Simulation summary

| Formula | Symmetry | Functional | Remark | Computed band gap [eV] | measured |
|---|---|---|---|---|---|
| HgAl2S4 | Fd-3m | HSE | - | 2.4 | - |
| tetragonal strontium carbide (SrC2) | P42/mmc | HSE | - | 2.6 | - |
| La2B4O9 | P-1 | HSE | - | 6.9 | - |
| monoclinic diboron tetrafluoride (B2F4) | P21/c | r2SCAN+rVV10 | - | 5.6 | - |
| bixbyite neodymium oxide | - | r²SCAN | 4f levels left out | 4.2 | Nd2O3 (Ia-3): optical gap = 4.8 eV (give or take 0.1, at an unstated temperature, by spectroscopic ellipsometry, on an epitaxial film) |
| monoclinic CaCdGe2N4 | Pc | HSE | - | 2.7 | - |
| orthorhombic LiMg2GaTe4 | Pmn21 | HSE | - | 2.6 | - |
| monoclinic Hg4Ti6Ta4O25 | P2/c | r2SCAN+U | - | 1.3 | - |
| pyrite-type magnesium ditelluride | - | HSEsol | - | 1.8 | - |
| rhombohedral Ga2Ge2AsTe | R3m | HSE | - | 0.7 | - |
| orthorhombic RuSO4 | Cmcm | HSE | - | 2.8 | - |
| orthorhombic gadolinium pyrosilicate (Gd2Si2O7) | Pnma | HSE | - | 6.9 | - |